hexagonal MoP by r²SCAN+rVV10 → average volume per atom 14.3 Å^3/atom; vs experimental value: volume 14.35 Å³/atom (diffraction)
zinc-blende GeC by AM05 → average volume per atom 11.9 Å^3/atom
Ba2AuSb (space group P4/mmm) by AM05 → average volume per atom 34.2 Å^3/atom
Al4Ni2TaTi (space group No. 25), uniaxial strain ∥ [001]: -2% by optPBE-vdW → average volume per atom 14.6 Å^3/atom
CaSrRbO6I (space group No. 146) by r²SCAN+D4 → average volume per atom 16.0 Å^3/atom
Ru2VSi (space group No. 123) by PBEsol → average volume per atom 12.6 Å^3/atom
CaNiGa2 (space group Cmcm) by r²SCAN+rVV10 → average volume per atom 17.7 Å^3/atom; vs experimental value: volume 18.29 Å³/atom (293 K, diffraction)
Rb3BAs2 (space group No. 15), pressurized to 1.5 GPa by MS0 → average volume per atom 33.0 Å^3/atom; vs experimental value: Rb3BAs2 (C2/c) at ambient pressure: volume 34.62 Å³/atom (diffraction)
ZrNi6Al (space group P4/mmm), at 8 GPa by EAM (force field) → average volume per atom 11.8 Å^3/atom
ZnLuPO (space group No. 166) by r²SCAN+D3(BJ) → average volume per atom 15.5 Å^3/atom
HgMgSiGeP4 (space group No. 82) by PET-MAD-S 1.6+D3(BJ) (machine-learned potential) → average volume per atom 21.3 Å^3/atom
Cu2Ga2Te3S (space group C2) by HSE12s → average volume per atom 25.3 Å^3/atom
Sn2As2Te5 (space group No. 8) by r2SCAN → average volume per atom 31.7 Å^3/atom
PtNbTa2 (space group No. 123) by r2SCAN → average volume per atom 17.1 Å^3/atom
Zn3SSe2 (space group Cmc21) by PET-OMat-S+D3(BJ) (machine-learned potential) → average volume per atom 21.6 Å^3/atom
PbSi3CGe3 (space group No. 38), under biaxial strain of +2.25% in the (010) plane by HSE12s → average volume per atom 19.5 Å^3/atom
half-Heusler HfPtGe (space group F-43m), +3.6% uniaxial strain along [001] by HSE06 → average volume per atom 19.4 Å^3/atom
AlNb (space group No. 63) by vdW-DF3-opt2 → average volume per atom 16.9 Å^3/atom
ZnPbBiSb (space group Cc) by HSE06 → average volume per atom 34.6 Å^3/atom
Ti5CN4 (space group P-6m2) by r2SCAN → average volume per atom 10.0 Å^3/atom
CsBeBrCl2 (space group Cc), -2.4% uniaxial strain along [100] by PBEsol → average volume per atom 30.7 Å^3/atom
In2Ni (space group No. 140) by PET-OMat-S (machine-learned potential) → average volume per atom 19.0 Å^3/atom
V2TiSiC4 (space group No. 156) by HSE06 → average volume per atom 11.3 Å^3/atom
Sn2SiGe5 (space group Cm) by PBEsol → average volume per atom 25.1 Å^3/atom
Ga2Au2ScBa (space group No. 164) by r²SCAN+SOC → average volume per atom 23.0 Å^3/atom
AgCo3Mo2 (space group No. 187) by r2SCAN → average volume per atom 13.6 Å^3/atom
CuAl (space group P6/mmm) by MACE-MPA-0 (machine-learned potential) → average volume per atom 15.6 Å^3/atom; vs experimental value: CuAl (C2/m): volume 14.03 Å³/atom (diffraction)
HfTi2 (space group P6/mmm) by vdW-DF3-opt2 → average volume per atom 18.4 Å^3/atom
Tl2Fr2I3Br (space group No. 6), uniaxial strain ∥ [001]: -2% by r2SCAN → average volume per atom 50.1 Å^3/atom
HfBa6O8 (space group No. 225), pressurized to 4 GPa by PET-MAD-S 1.6 (machine-learned potential) → average volume per atom 19.8 Å^3/atom
Ga2TeS (space group No. 186), pressurized to 2 GPa by HSE06+D3 → average volume per atom 24.8 Å^3/atom
ZnMg3O4 (space group No. 215), pressurized to 16 GPa by rigid-ion Morse (force field) → average volume per atom 10.9 Å^3/atom